Q: What does r²SCAN give for PbSc₂B₂O₇ [R32] (under uniaxial strain of +2% in the [0001] direction, other dimensions fixed)?
A: The mean distance to the nearest neighbour is 1.616 Å, the shortest distance from Pb to its first shell of neighbours is 2.617 Å and the longest distance from Pb to its first shell of neighbours is 2.617 Å.

Task: estimate the WC result for Mg2ZrO4 [Fd-3m].
Answer: hole mass (harmonic mean over directions) 1.753 m_e

Q: What does r2SCAN+rVV10 give for Ni3SnBi [P-6m2]?
A: The calculated band gap is 0.00 eV.

Task: estimate the LDA result for CoNiO₃ [R3̄] (-4.5% biaxial strain in (0001), no Poisson relaxation).
Answer: net moment 0.00 μB/atom

Task: estimate the r²SCAN result for germanium carbide [P3m1] (ε_biax = -1.5% in the (0001) plane).
Answer: volume 11.6 Å³/atom

Task: estimate the LAK result for Rb₂Pd₃Te₄ [Fddd].
Answer: mean electron mass 0.57 m_e

Task: estimate the GFN1-xTB (tight binding) result for HfSi₆C₄Ge₃ [R3m].
Answer: density of states within about 0.4 eV of the Fermi level 0.300 states/eV per atom

Task: estimate the PET-OMat-S (machine-learned potential) result for CoPtPd₂Ni₄ [P4mm].
Answer: volume 12.6 Å³/atom

Q: What does LDA give for RbCdSb [P4/nmm] (+2.4% biaxial strain in the (001) plane) (remark: doubtful)?
A: The energy relative to the unstrained cell is 5.890 meV/atom.

Q: What does HSEsol give for Mg2HfGeO6 [R3]?
A: The calculated smallest direct gap is 6.113 eV.

Task: estimate the PBEsol result for cupric oxide [P4₂/mmc].
Answer: density of states within about 0.2 eV of the Fermi level 0.541 states/eV per atom and mean Fermi velocity 3.037 10⁵ m/s

Task: estimate the GFN1-xTB (tight binding) result for SiGe [R3̄m] (+1.5% axial strain in the [0001] direction).
Answer: energy relative to the unstrained cell 1.917 meV/atom and uniaxial stress, positive in tension 1.722 GPa

Q: What does PBEsol give for Ba2HfReO6 [P4/mmm]?
A: The density of states within about 0.2 eV of the Fermi level is 0.264 states/eV per atom.

Q: What does PBEsol give for a sheet of GeGa2Se4?
A: The calculated band gap is 0.00 eV.

Task: estimate the PBE result for Pb₃Hg₃STe₅ [Pmmm] (at the lattice parameters of Pb₃Sn₃STe₅) (remark: doubtful).
Answer: density of states within about 0.4 eV of the Fermi level 0.383 states/eV per atom

Task: estimate the GW (G0W0 from PBE) result for Ba₂ZrTiO₆ [P4/mmm].
Answer: calculated band gap 3.68 eV
Measurements on Ba2ZrTiO6 (alloy, Pm-3m) find a band gap of 3.3 eV (diffuse reflectance).

Q: What does r2SCAN+D3(BJ)-ATM give for In5PAs4 [I-4] (-2% biaxial strain in the (001) plane)?
A: The volume is 27.1 Å³/atom.

Task: estimate the rev-vdW-DF2 result for Sn₂Ga₂Te₅ [P3̄m1].
Answer: volume 29.3 Å³/atom

Q: What does GW (G0W0 from PBEsol) give for InGaSe2 [R3m]?
A: The calculated smallest direct gap is 1.052 eV.

Q: What does PBE give for Na2ZnO2 [P21/c]?
A: The lattice constant a is 7.837 Å, the lattice constant b is 6.049 Å, the lattice constant c is 5.805 Å, the density is 3.473 g/cm³, the mean distance to the nearest neighbour is 2.114 Å and the β of the conventional cell is 94.97 °.

Task: estimate the PBEsol result for Ni₃Ag₂CuSn₂ [Pmm2].
Answer: energy of formation -0.06 eV/atom

Task: estimate the MACE-MPA-0 (machine-learned potential) result for B2 rhodium aluminide (remark: without LO-TO splitting).
Answer: top optical phonon 262 cm-1

Q: What does r2SCAN+rVV10 give for NbWMo₂Se₈ [P6̄m2] (+0.75% axial strain in the [11̄00] direction)?
A: The density of states within about 0.4 eV of the Fermi level is 0.221 states/eV per atom.

Q: What does rVV10 give for VMoS₄ [C2/m]?
A: The density is 4.235 g/cm³, the mean distance to the nearest neighbour is 2.394 Å, the lattice constant a is 13.10 Å, the lattice constant b is 3.243 Å, the lattice constant c is 5.622 Å and the β of the conventional cell is 115.4 °.

Task: estimate the GFN1-xTB (tight binding) result for In₂Ga₅N₇ [I4̄m2] (ε_biax = +1.6% in the (001) plane).
Answer: volume 14.2 Å³/atom

Task: estimate the HSE06@PBE result for K2SnCl6 [P21/c] (+2.4% biaxial strain in the (010) plane, other dimensions held).
Answer: calculated band gap 4.32 eV

Task: estimate the GFN1-xTB (tight binding) result for GaAlP₂ [P3m1] (under uniaxial strain of -3% in the [112̄0] direction, other dimensions fixed).
Answer: energy relative to the unstrained cell 8.002 meV/atom and uniaxial stress, positive in tension -4.056 GPa

Q: What does LDA give for silver tantalate [Pm3̄m] (ε_biax = -1% in the (001) plane)?
A: The volume is 11.8 Å³/atom.
Experiment gives unstrained AgTaO3 (R3c) a volume of 12.10 Å³/atom (diffraction).

Q: What does PET-OMat-S (machine-learned potential) give for Sn₂CGe [R3m]?
A: The volume is 22.7 Å³/atom.

Task: estimate the PBE result for CdAlGaTe₄ [I4̄].
Answer: volume 33.6 Å³/atom

Q: What does PBE give for tetragonal LaOCl [P4/nmm] (+4.5% biaxial strain in the (100) plane, other dimensions held)?
A: The energy relative to the unstrained cell is 30.49 meV/atom and the mean in-plane stress, positive in tension is 4.814 GPa.

Task: estimate the PBE+D3(BJ) result for SnTiNb₂S₈ [P3m1] (at the lattice parameters of SnZrNb₂S₈).
Answer: calculated band gap 0.00 eV